First-principles data

crystal & symmetry & system & theory & result & measured \\
\hline
rhombohedral K$_3$Ag$_3$Sb$_2$ & R-3m, #166 & - & r2SCAN & net spin moment 0.00 μB per atom & - \\
tetragonal Na$_2$FeP & P4/nmm, #129 & - & r2SCAN & crystal density 2.55 g cm⁻³; cohesive energy of the solid 2.88 eV atom⁻¹; N(E$_F$) 0.246 per eV per atom & - \\
rutile tin(IV) oxide & P4$_2$/mnm, #136 & - & PBE & net spin moment 0.00 μB per atom & - \\
Ga2HfTe4 & P63/mmc & - & HSE06 & calculated minimum direct energy gap 1.27 eV & - \\
orthorhombic silicon diphosphide & Pmc2$_1$, #26 & - & a learned potential, at 300 K with vibrations, on a structure that the potential relaxed and DFT didn't & mean atomic volume at T = 300 K from a machine-learned force field with lattice vibrations 20.91 Å³ per atom & SiP2 (Pa-3): volume = 15.28 Å³/atom (diffraction) \\
tetragonal Mg$_4$Ni$_2$GeO$_8$ & I4/mmm, #139 & - & HSE06 & E$_{form}$ -2.27 eV atom⁻¹ & - \\
Li2CdPb & F-43m & - & r2SCAN & calculated bandgap energy 0.00 eV & - \\
monoclinic MnPdHg$_8$ & Pm, #6 & - & r2SCAN & E$_{form}$ -0.08 eV atom⁻¹ & - \\
monoclinic LiIrO$_3$ & C2/m, #12 & - & r2SCAN & maximum local magnetic moment 0.77 μB; magnetic polarization J 0.00 T; FM stabilisation energy against the most favourable competing order -11 meV per magnetic atom & - \\
monoclinic Tl$_4$ICl$_3$ & Pm, #6 & - & HSE06 & calculated bandgap energy 2.74 eV & - \\
K2CoMnF6 & Fm-3m & - & r2SCAN & maximum local magnetic moment 4.17 μB; magnetic polarization J 0.17 T; FM stabilisation energy against the most favourable competing order -75 meV per magnetic atom & - \\
cubic Ba$_2$HfWO$_6$ & Fm-3m, #225 & - & r2SCAN & maximum local magnetic moment 0.74 μB; magnetic polarization J 0.00 T; magnitude of the spin polarization at the Fermi level 0.0 %; FM stabilisation energy against the most favourable competing order -72 meV per magnetic atom & - \\
monoclinic Co$_3$NiSi$_2$ & P2$_1$/m, #11 & - & r2SCAN & net spin moment 0.37 μB per atom & - \\
cubic PbTiO3 & Pm-3m & (211) surface & r2SCAN & surface energy γ 0.85 J/m^2 & - \\
tetragonal Ca$_2$CuCoO$_4$ & P4/mmm, #123 & - & r2SCAN+U & E$_{form}$ -2.12 eV atom⁻¹ & - \\
tetragonal KCuSe & P4/nmm, #129 & - & HSE06 & net spin moment 0.00 μB per atom & - \\